ScCu$_2$InO$_4$ (C2/m), -4.5% biaxial strain in the (010) plane by SevenNet-l3i5 (machine-learned potential) → volume 13 Å³ per atom
orthorhombic tridymite (silicon dioxide) (C222$_1$) by r2SCAN meta-GGA → volume 15 Å³ per atom [measured: volume 15.08 Å³/atom (diffraction)]
Co$_2$GeSi (P2$_1$), -1.5% uniaxial strain along [100] by DFT (PBEsol) → volume 11 Å³ per atom
InAlAsBi (Pmm2), -3% biaxial strain in the (100) plane by DFT (PBEsol) → volume 29 Å³ per atom
Ga$_3$Al$_3$NSb$_5$ (P3m1) by PET-OMAD-S (machine-learned potential) → volume 26 Å³ per atom
Ag3Sb (Pmm2), +2% biaxial strain in the (100) plane by DFT (PBE) → volume 20 Å³ per atom [measured: unstrained Ag3Sb (Pmm2): volume 18.69 Å³/atom (diffraction)]
SiGe$_7$ (Pmm2) by DFT (PBEsol) → volume 22 Å³ per atom
HfSnO4 (I41/a), at 4 GPa by DFT (PBEsol) → volume 11 Å³ per atom
AgCu2Sn (Amm2) by DFT (PBEsol) → volume 15 Å³ per atom
Rb$_4$NCl (C2/m), -1.2% biaxial strain in the (001) plane by PET-OMat-S (machine-learned potential) (remark: doubtful: it relaxed to a cell whose proportions differ from the given one's by over 8%) → volume 52 Å³ per atom
fcc palladium by DFT (PBEsol) → volume 15 Å³ per atom [measured: volume 14.71 Å³/atom (diffraction)]
Ga2TeSe (Fmmm), -1% biaxial strain in the (001) plane by PET-OMAD-S (machine-learned potential) → volume 24 Å³ per atom